Within HSE06 hybrid DFT, Hf4RhZn (P4/mmm, #123) (biaxially strained by +1% in the (001) plane) is found to have a theoretical band gap Eg of 0.0 eV.
Within DD-r2SCANH, TeAsF (P3m1, #156) is found to have a theoretical band gap Eg of 2.0 eV.
Within HSE06 hybrid DFT, FrPtF6 (R-3m, #166) (remark: doubtful: the cell isn't fully relaxed) is found to have a theoretical band gap Eg of 0.0 eV.
Within DFT (PBEsol), TaRuAu (I4mm) is found to have a theoretical band gap Eg of 0.0 eV.
Within evGW0@r2SCAN, HfSSe (P3m1) is found to have a theoretical band gap Eg of 1.3 eV.
Experimentally, Si0.5Ge0.5 (alloy, amorphous) has an optical gap of 1.43 eV (film, hydrogenated a-Si,Ge:H, about 50 at.% Ge, magnetron sputtered, Tauc plot). Within r2SCAN meta-GGA, zinc-blende SiGe is found to have a theoretical band gap Eg of 0.8 eV.
Within HSE06 hybrid DFT, B2NP (P3m1, #156) (+3% equibiaxial strain in (10-10), other strain components zero) is found to have a theoretical band gap Eg of 1.1 eV.
Experimentally, PdSb2 (Pa-3) has a band gap of 0 eV (a metal, no gap). Within vdW-DF2, PdSb2 (Pnnm, #58) is found to have a theoretical band gap Eg of 0.0 eV.
NbWMo2 (P4/mmm) was studied in rSCAN, where its theoretical band gap Eg equals 0.0 eV.
Mg2TiAl (P4/mmm, #123) (fixed Mg2TiSn cell) was studied in HSE06 hybrid DFT, where its theoretical band gap Eg equals 0.0 eV.
Within optPBE-vdW, BaSr2Tl3S3Cl3 (Cm, #8) (biaxially strained by +1% in the (001) plane) is found to have a theoretical band gap Eg of 2.6 eV.
Within evGW@r2SCAN, Cs4Sn3PbSb4 (P3m1, #156) (biaxially strained by -2.4% in the (10-10) plane) (remark: doubtful: the step to a band edge, which was taken from another method's bands, may not hold here) is found to have a theoretical band gap Eg of 0.3 eV.
YPd2P2 (P4/mmm) was studied in HSE06 hybrid DFT, where its theoretical band gap Eg equals 0.0 eV.
HfTaIn4 (P4/mmm, #123) (+2% equibiaxial strain in (001), other strain components zero) was studied in HSE06 hybrid DFT, where its theoretical band gap Eg equals 0.0 eV.
In experiments on CdZnSe2 (alloy, F-43m), the band gap is 2.1 eV (experimental value quoted from Adachi's 2009 compilation). Within r2SCAN0, CdZnSe2 (P-4m2, #115) is found to have a theoretical band gap Eg of 2.8 eV.
Within DFT (PBEsol), stannite Cu2CdSiTe4 (I-42m) (+0.5% biaxial strain in the (001) plane) is found to have a theoretical band gap Eg of 0.3 eV.